Formula	Space group	System	Functional	Remark	Calculated VBM–CBM gap [eV]	experimental value
tetragonal Sr3Lu2O5Te	P4/mmm, no. 123	-	r2SCAN0	-	4.10	-
Hf4NbN4	I4/m	-	HSE06 hybrid DFT	-	0.00	-
trigonal titanium niobium tin sulfide TiNbSnS6	P-31c, no. 163	-	HSE06+D3(BJ)	-	0.00	-
InSiTe3	-	isolated sheet, biaxial in-plane strain ε = +3%	HSEsol	-	1.36	-
In2BiTe	P4/mmm	on the lattice of In2BiSe	DFT (PBEsol)	-	0.00	-
tetragonal WIr4 intermetallic	I4/m, no. 87	at the lattice parameters of WPt4	EV93	-	0.00	-
YSc2S3	P-3m1	-	HSE06 hybrid DFT	-	0.00	-
tetragonal Ta3Ti3In2 intermetallic	I4mm, no. 107	-	HSE06 hybrid DFT	-	0.00	-
tetragonal Ag2PbSiO4	I-4, no. 82	-	HSE12s	-	2.73	-
trigonal zirconium platinum sulfide Zr2PtS6	P-3m1, no. 164	-	HSE06+D3(BJ)	-	0.90	-
double perovskite Pb2FeMoO6	-	at the lattice parameters of Ba2FeMoO6	HSE06 hybrid DFT	doubtful	0.00	-
orthorhombic CO2	Pnma, no. 62	-	DFT-LDA	-	6.45	-
tetragonal HfCd intermetallic	P4/nmm, no. 129	at the lattice parameters of HfAg	HSE06 hybrid DFT	-	0.00	-
rhombohedral LiVC2O6	R-3, no. 148	-	HSE06 hybrid DFT	-	3.12	-
MgHg5Se6	R3	-	HSE06 hybrid DFT	-	0.43	-
hexagonal zinc telluride ZnTe	P6_422, no. 181	-2.4% (11-20) biaxial strain	M05	-	1.90	unstrained ZnTe (F-43m): band gap 2.26 eV